First-principles data

RPBE on rescaled rev-vdW-DF2 geometries gives substitutional I at a site 1.8 Å below the Ir(100) surface (I relaxes off the site) (remark: the same calculation in rev-vdW-DF2 missed its lab check on pure metals; the real surface reconstructs, unlike this one; metastable, as the impurity lies over 1 eV lower away from the site) a substitution energy of I for Ir (I referenced to gas-phase HI minus ½ H2, Ir to solid Ir) of 4.11 eV and an energy of segregation from the corresponding site 3.8 Å deep to this site (negative if favorable) of -0.89 eV. optB88-vdW//rev-vdW-DF2 gives a C2H5C5H4 overlayer on Co–Si-terminated CoSi(100) (1.56 nm² cell) (remark: not checked against measurements; at best metastable in rev-vdW-DF2) an integral formation energy per adsorbate at 5.1 nm⁻², CH4(g)/H2(g) references of 6.81 eV. DD-PBE0 on HSE06 geometries gives Pd at a substitutional site in diamond cubic silicon [Fd-3m] (charge +1, spin 1/2, about C3v symmetry, nucleus: Si with 3 Si at 2.34 Å and 1 Pd at 2.40 Å, with the most spin) (remark: the isotropic part lacks core polarization) an isotropic hyperfine constant a(²⁹Si) of -80.0 MHz and an axial component b of the ²⁹Si hyperfine tensor (A∥ = a + 2b) of -32.8 MHz. RPBE//rev-vdW-DF2 gives the reaction Ru(C6H6)(chd)* → Ru(chd)* + C6H6* on Ru(0001) (chd: 1,3-cyclohexadiene) (remark: the path may rise further; only an estimate, as no saddle converged) an energy of the activated complex relative to the reactant in the gas phase of 1.47 eV. GGA-PBEsol gives Zn at the Σ13 (510) symmetric tilt grain boundary about [001] in bcc Mo (one solute atom per 0.76 nm²) (remark: only its sign in r2SCAN was checked against measurements) a change in ideal work of separation per segregant atom, Rice-Wang thermodynamic model, segregant at its most favourable site on either fracture surface (negative if embrittling) of -1.23 eV. r²SCAN+rVV10 gives a free-standing (100) film of 8 cation layers cut from tetragonal (P42/nmc) ZrO2 (indexed on a 3.6 × 3.6 × 5.2 Å cell, with 1 × (O replaced by NH) on each face per 37 Å² cell) (remark: not checked against measurements) a bulk energy difference ΔE, parent phase minus monoclinic (P21/c) phase of 60.9 meV per cation. r²SCAN+rVV10 gives the reaction O-H* + RuO4 → O-RuO3(OH)* at a full inhibitor layer of butyl(dimethylamino)dimethylsilane (bound by SiMe2(nBu)(NMe2) + H* → SiC6H15* + C2H7N; 2.1 per nm²) on amorphous SiO2 with 4.1 OH per 100 Å² of surface (1.45 nm² cell) (remark: one patch of a glass that a learned potential made; the slab has a lower form) a net Bader charge of the reacting H atom at the TS of 0.64 e and a net Bader charge of the reacting Ru atom at the TS of 2.41 e. ωB97M(2)//PBE0-D3(BJ) predicts that the gas-phase reaction MoCp2H2 + NH3 → MoCp2H(NH2) + H2 (remark: not checked against measurements) has a ΔrH(298 K) of 77.0 kJ/mol. ωB97X-D3(BJ) gives gaseous Zr(vinyl)Cl3⁻ (doublet, anion of: trichloro(vinyl)zirconium) a zirconium–carbon distance (centre to ligand) of 2.209 angstrom, a distance from the Zr centre to the nearest ligand Cl atom of 2.430 angstrom, a largest Zr–Cl separation between centre and ligand of 2.436 angstrom, a smallest carbon–zirconium–chlorine angle of 100 degrees, a maximum C-Zr-Cl angle of 117 degrees and a Cl-Zr-Cl bond angle (min.) of 105 degrees. ωB97M-V//ωB97X-D3(BJ) gives the gas-phase dissociative ionization e⁻ + RhH(OAc)2 → Rh(OAc)2⁺ + H + 2 e⁻ (remark: not checked against measurements; a ground state's spin is unsure) a thermochemical threshold at 0 K of 11.16 eV. r²SCAN gives a Rh dopant on an Al site in Al3Sc (scandium trialuminide) [Pm-3m] (remark: not checked against measurements) a formation energy above that of the most favorable Rh site, at the Al-rich extreme where the formation energy of a native defect falls to zero of 0.32 eV, a formation energy above that of the most favorable Rh site, at the Sc-rich extreme where the formation energy of a native defect falls to zero of 0.00 eV and a ΔEf relative to the most stable Rh site (midpoint chemical potentials) of 0.00 eV. r²SCAN+rVV10 gives AlN (wurtzite), Mg content 16.7% and Si content 16.7% of cation sites (stress-free, one quasi-random Al32Mg8Si8N48 cell, uniform polarization reversal through the layered hexagonal structure) an average relative displacement of anions and cations on polarization reversal of 1.177 angstrom and an effective charge per anion over the polarization reversal path of -2.99 e. ωB97X-D3(BJ) predicts that gaseous c-C3F6O⁻ (doublet, rearranged, anion of: hexafluoropropylene oxide) has a least positive fluorine partial atomic charge (Hirshfeld) of -0.22 e, a highest Hirshfeld charge on any F atom of -0.08 e, a least positive carbon partial atomic charge (Hirshfeld) of -0.03 e, a highest Hirshfeld charge on any C atom of 0.18 e, an O Hirshfeld charge of -0.43 e and a min. Hirshfeld spin on one F atom of 0.01. r²SCAN+rVV10 on r²SCAN geometries gives interstitial In in amorphous SiOCN containing 11% H (mean over cells' lowest sites) (remark: not checked against measurements; the glass is a bond-switching model) a (0/1+) charge transition level above the VBM of 3.05 eV. PBEsol on HSE06 geometries gives a P dopant on an O site in MgO (magnesia) [Fm-3m] (charge +2, spin 1/2, about C2 symmetry, nucleus: O with 6 Mg at 2.09 to 2.18 Å, 2.84 Å from the atom with the most spin, mean of 2 alike) (remark: this charge is never the stable one) a ¹⁷O Fermi contact term of -7.71 MHz, an A_dip(¹⁷O) (A∥ = A_iso + 2A_dip) of -6.75 MHz, a ¹⁷O CQ of -0.89 MHz and a ∫(ρ↑ − ρ↓) dV over the atom's Voronoi cell of 0.042 electrons. GGA-PBEsol predicts that polar orthorhombic (Pca21) HfO2 with Yb on 6.25% of the cation sites and compensating vacancies on 1.56% of the O sites (stress-free, one quasi-random Hf30Yb2O63 cell, uniform polarization reversal through the tetragonal structure) (remark: not checked against measurements; the tetragonal structure is distorted) has an activation barrier for ferroelectric switching of 61.5 meV per formula unit, a reaction energy of polarization switching, E_final − E_initial, without dopant rearrangement of 11.7 meV per formula unit and a spontaneous polarisation along c, taken as half the switched charge of 50.0 μC/cm2. RPBE gives host Hf-O bond close to the interface of an amorphous HfO2 film on amorphous InGa3Zn2O8 (3.0 Å into the amorphous HfO2 from interface 1, total charge 0, reaction: among the atoms of Hf-O + HF, a step that breaks O-Hf, O-H, O-Hf, O-Hf, Hf-O, Hf-O and Hf-F and forms Zn-O, O-Hf, O-Hf, O-Hf, O-Hf, O-Hf, O-H, Hf-F, Hf-O, Hf-F and Hf-O) (remark: one path at one site in one model; a more direct path may be much lower; may include a change elsewhere in the stack; more than one step, with one saddle converged; not checked against measurements) a forward activation energy of 1.29 eV and an ETS − EFS of 1.22 eV. ωB97M-V/SMD//B3LYP-D4 with no outer waters gives aqueous C2H2O2S²⁻ (singlet; ligand, in any protonation state: thioglycolate) an IAO partial charge of the most negatively charged donor atom of -0.82 e. RPBE//rev-vdW-DF2 gives AlH3Cl* + TiCl3* -> TiHCl3* + AlH2Cl* on γ-TiAl(110) with Al termination (remark: a bond is so stretched that an adsorbate may be little more than its pieces; may include the slab's own magnetism) a barrier height from the separately adsorbed reactants of 0.23 eV. ωB97X-D3(BJ) gives gaseous (SiCl3)2O⁻ (doublet, anion of: hexachlorodisiloxane) a highest chlorine atomic spin population (Hirshfeld) of 0.19, a min. Hirshfeld spin on one Si atom of 0.01, a highest silicon atomic spin population (Hirshfeld) of 0.53 and a Hirshfeld spin population on the O atom of 0.02. HSE06-D3(BJ)//r²SCAN+rVV10 gives the reaction O-H* + HfCl4 → O-HfCl3* + HCl on β-Si3N4(0001) with surface group densities of 6.0 nm⁻² (OH) and 6.0 nm⁻² (NH) (1.50 nm² cell) (remark: r2SCAN+rVV10 missed its lab check on barriers; a lower path may exist; includes a surface proton's move; the slab has a lower form) a ΔE‡ (from the adsorbed state) of 1.68 eV. HSE06 (relaxed in HSE06) gives oxygen vacancy (V_O) in low-density amorphous InGaZnO4 (ρ = 5.53 g/cm³) (Fermi level at the conduction band minimum, against ½O2) (remark: a learned potential made the glass; not checked against measurements; some of its traps are shallow in r2SCAN, and may ionise in a larger cell) a standard deviation of the site-dependent formation energy for the charge state q = 0 of 0.45 eV. PBE0-D3(BJ)//ωB97X-D3(BJ) predicts that the reaction B(GeH3)Cl2(g) → B(GeH3)Cl(g) + Cl(g) (remark: not checked against measurements) has a D_0 of 5.03 eV. PBE0-D3(BJ) on r²SCAN+rVV10 geometries gives the reaction Si-N + H2 → Si-H + H-N of one molecule with one Si-N bond in silicon-rich hydrogenated amorphous silicon nitride (SiN:H) with 13% H (modelled as Si52N56H16) (at one 1.71 Å bond picked as typical, with the attacked Si bonded to 4 N, and the leaving N to 3 Si at angles of 105° and 117° to the bond) (remark: the glass is a bond-switching model; the attacked bond doesn't fully break) a theoretical Eg (Γ point, TS) of 3.95 eV and a theoretical Γ-point band gap of the product supercell of 3.94 eV. rev-vdW-DF2 gives Ti(NH)I3(a) → TiNI3(a) + H(a) on TiN(100)-N/Ti (remark: this method puts whole depositions too far uphill) a reaction energy relative to isolated adsorbed species, without coadsorbate interactions of 1.00 eV. rev-vdW-DF2//r²SCAN+rVV10 gives the reaction Mg(NH3)2* + 2 F* → Mg vacancy + MgF2(NH3)2(g) at a top Mg atom (originally bonded to 5 F) on MgF2 surface with (110) orientation (1.58 nm² cell) (remark: not checked against measurements; a state may be metastable) a desorption energy of the volatile etch product of 4.70 eV. PBEsol on r²SCAN geometries gives Se substituting for Si at an extrinsic stacking fault (ESF) on (111) in SiC (silicon carbide) [F-43m] (charge 0) (remark: not checked against measurements; the charge may not stay on the guest; a lower structure may be missing) a segregation energy at the site closest to the fault plane (negative = bound) of 0.249 eV. r²SCAN+rVV10 gives Hf(NO3)4 adsorbed on amorphous HfO2 with 6.7 OH per 100 Å² of surface (1.19 nm² cell) (remark: a lower, reacted state exists; one patch of a glass that a learned potential made) a minimum interatomic distance between Hf of the adsorbed molecule and O of the substrate surface of 2.08 angstrom, a minimum interatomic distance between O of the adsorbed molecule and Hf of the substrate surface of 2.61 angstrom, a minimum interatomic distance between O of the adsorbed molecule and H of the substrate surface of 1.91 angstrom, a maximum fractional increase in the molecule's Hf-O bond length upon adsorption of 6 % and an adsorbate net charge from Bader analysis of -0.21 e. PBEsol on HSE06 geometries predicts that Ti on Sn's site in rutile SnO2 [P42/mnm] (charge +1, spin 1/2, about C2v symmetry, nucleus: O with 2 Sn at 2.20 Å and 1 Ti at 2.21 Å, with the most spin) has a ¹⁷O Fermi contact term of -16.3 MHz, an A_dip(¹⁷O) (A∥ = A_iso + 2A_dip) of -62.7 MHz, a ¹⁷O CQ of -2.74 MHz and a ∫(ρ↑ − ρ↓) dV over the atom's Voronoi cell of 0.442 electrons. r²SCAN predicts that Ir5La [P6/mmm] has a unit-cell edge length a of 5.353 angstrom and a c-axis lattice parameter of 4.304 angstrom. When Ir5La (P6/mmm) is measured, a = 5.399, c = 4.203 Å (diffraction). RPBE + dilute-defect thermodynamics gives Ti on Al's site in Al3Ti [I4/mmm] (site of multiplicity 2 and symmetry 4/mmm, D022 structure) (remark: not checked against measurements) an effective formation energy at 300 °C in the stoichiometric crystal of 1.23 eV, an effective formation energy at 300 °C with 0.2 at.% excess Al of 2.45 eV and an effective formation energy at 300 °C with 0.2 at.% excess Ti of 0.00 eV. HSE06+rVV10 on r²SCAN+rVV10 geometries gives free-standing monolayer 1T-ZrS2 with two S vacancies, one in each face and as close as they can be (in a periodic sheet of 46 atoms) (remark: the spin state depends on the k-mesh) a vacuum-referenced HOMO energy of -5.25 eV and an E_LUMO − E_vac of -4.98 eV.